First-principles data

CuTe2Y (#156), +1.2% biaxial strain in the (10-10) plane | PET-MAD-S 1.6+D3(BJ) (machine-learned potential) | volume per atom: 27.9 A^3/atom
GaMn3N (#221) | DFT-PBE | volume per atom: 10.8 A^3/atom; vs experiment: volume 11.85 Å³/atom (diffraction)
CeZr (#166), +0.5% biaxial strain in the (0001) plane | SevenNet-0 (machine-learned potential) | volume per atom: 25.2 A^3/atom
AgLi3Se2 (R-3m) | DFT-PBEsol | volume per atom: 16.9 A^3/atom
Ba2O6PbTi (#225) | MACE-MPA-0 (machine-learned potential) | volume per atom: 14.6 A^3/atom
ordered Ba0.5Sr0.5Hf0.5Ti0.5O3 (#216) | RPBE | volume per atom: 13.9 A^3/atom
ordered WSe1.5S0.5 (#8), +2.4% biaxial strain in the (001) plane | r2SCAN+D3(BJ) | volume per atom: 20.7 A^3/atom
O4PSc (#82) | DFT-PBE | volume per atom: 22.1 A^3/atom; vs experiment: O4PSc (I41/amd): volume 10.43 Å³/atom (diffraction)